Computed values

r²SCAN gives BaAg2TiSe4 (P2/c) a computed band gap of 1.18 eV.
r²SCAN gives Th2OsSi3 (P6/mmm) a magnetization M of 0.00 μB per atom.
r2SCAN+D4 gives HgBr2 (Cmc2_1, no. 36) a lattice energy of 81.1 kJ mol⁻¹.
PET-OMat, by classical dynamics predicts that NiAuF6 (R-3, no. 148) (element: F, temperature: 600, vacancies: 2) (remark: an upper limit) has a log₁₀ of the fluorine self-diffusion coefficient (or its upper limit) from molecular dynamics with a universal machine-learning potential at 600 K with 2% of F sites vacant of -7.03 cm²/s and a log₁₀ σ_F (ionic, 600 K, 2% of F sites vacant, universal-potential MD, value or upper limit) of -2.11 S/cm.
HSE predicts that RbBaLuF6 (P-6) has a computed band gap of 8.67 eV.
r²SCAN predicts that Ba6Cr5SiO16 (R3, no. 146) (remark: the magnetic order is undecided) has a maximum local moment m_max of 2.34 μ_B, a magnetisation μ_0M of 0.00 T and an energy by which FM order is favored over the best competing order of -121 meV per magnetic atom.
derived from a Pourbaix diagram (r2SCAN+U, with tabulated energies of ions and oxides) predicts that CoNbO4 (I4_1md, no. 109) has a maximum Pourbaix decomposition energy per Co atom at pH 0 from 1.23 to 1.8 V of 1.05 eV.
r²SCAN predicts that antiperovskite Co3ZnN has a cell volume per atom of 10.3 Å3/atom.
r2SCAN+rVV10 gives SrCdSiS4 (I-4) a cell volume per atom of 23.4 Å3/atom.
r2SCAN+U gives Cr2F7 (Imma) a heat of formation of -2.78 eV per atom.
r²SCAN gives ordered Zr0.5Ti0.5 (P6/mmm, no. 191) a cell volume per atom of 20.6 Å3/atom.
r²SCAN predicts that BaLuRu4Ge4 (P4/mmm, no. 123) has a computed band gap of 0.00 eV.